MACE-MPA-0 (machine-learned potential) gives Ca2Mn3O8 in C2/m an atomic volume of 12 Å3/atom. Experimentally, Ca2Mn3O8 (C2/m) has a volume of 11.53 Å³/atom (diffraction).
DFT (LDA) gives monoclinic ordered GeSe0.5Te0.5 in P21/m, #11 an atomic volume of 24 Å3/atom.
SevenNet-l3i5 (machine-learned potential) predicts that orthorhombic MgZn2O3 in Cmc21, #36 has an atomic volume of 12 Å3/atom.
PET-OMat-S (machine-learned potential) gives GdC2 in I4/mmm (remark: not the ground state) an atomic volume of 15 Å3/atom.
PET-OMat-S (machine-learned potential) predicts that trigonal In2NAs in P3m1, #156 has an atomic volume of 22 Å3/atom.
PET-OMat-S (machine-learned potential) predicts that titanium dioxide-II in Pbcn, #60 has an atomic volume of 11 Å3/atom. Experimentally, TiO2 (P42/mnm) has a volume of 10.39 Å³/atom (300 K, diffraction).
DFT-r2SCAN predicts that GeSi7 in C2/m has an atomic volume of 20 Å3/atom.
PET-OMat-S (machine-learned potential) gives monoclinic ordered In0.5Ga0.5Sb in Cm, #8 an atomic volume of 26 Å3/atom.